Simulation summary

We ran DD-r²SCANH on beta′-molybdenum(VI) oxide and found that its calculated maximum bandgap in the neighbourhood of the Fermi energy is 3.273 eV and its calculated E_gap (HOMO-LUMO) is 3.273 eV. Measurements on MoO3 (Pnma) find a band gap of 2.8 eV (powder, diffuse reflectance).